First-principles data

HSE06 gives GaVC2 (P63mc) a calculated band gap E<sub>g</sub> of 0.94 eV.
HSEsol gives a two-dimensional (2D) nanosheet of ordered MoSe<sub>0.5</sub>Te<sub>1.5</sub> (P2<sub>1</sub>/m, monoclinic) (2 monolayers) a calculated band gap E<sub>g</sub> of 1.33 eV.
Measurements on SiO2 (P3221) find a band gap of 9.0 eV (quartz, approximate). HSE06 predicts that quartz (silica) (P3<sub>2</sub>21, trigonal) has a calculated band gap E<sub>g</sub> of 7.67 eV.
PBE0 predicts that Al<sub>5</sub>InP<sub>3</sub>As<sub>3</sub> (Pm, monoclinic) has a calculated band gap E<sub>g</sub> of 2.69 eV.
PBE+D3 predicts that In<sub>4</sub>Ga<sub>4</sub>SbAs<sub>3</sub>Bi<sub>4</sub> (R3m, rhombohedral) has a calculated band gap E<sub>g</sub> of 0.00 eV.
r2SCAN predicts that a two-dimensional (2D) nanosheet of Mo<sub>4</sub>SeS<sub>5</sub>Te<sub>2</sub> has a calculated band gap E<sub>g</sub> of 1.50 eV.
In the lab, bulk HfS2 (1T layered, P-3m1) shows a band gap of 2.0 eV. MS2 gives a two-dimensional (2D) nanosheet of 1T-hafnium disulfide (1-layer) a calculated band gap E<sub>g</sub> of 1.47 eV.
r2SCAN gives the ordered SnS<sub>0.5</sub>Se<sub>0.5</sub>(100) surface (Pmn2<sub>1</sub>, orthorhombic) (8.2-Å-thick slab) a calculated band gap E<sub>g</sub> of 1.21 eV.
HSE06 gives Bi3Fe3S8 (R-3m) a calculated band gap E<sub>g</sub> of 0.00 eV.
PBEsol+D3 predicts that the 2H-copper indium oxide(11-20) surface (P6<sub>3</sub>/mmc, hexagonal) (8.4-Å-thick slab) has a calculated band gap E<sub>g</sub> of 0.20 eV.
PBE0@PBE predicts that the (110) surface of CsKSnCl6 (F-43m) (11.1 Å film) has a calculated band gap E<sub>g</sub> of 4.76 eV.
r2SCAN gives tetragonal NaGaTe2 (I-42d, no. 122) a calculated band gap E<sub>g</sub> of 2.00 eV.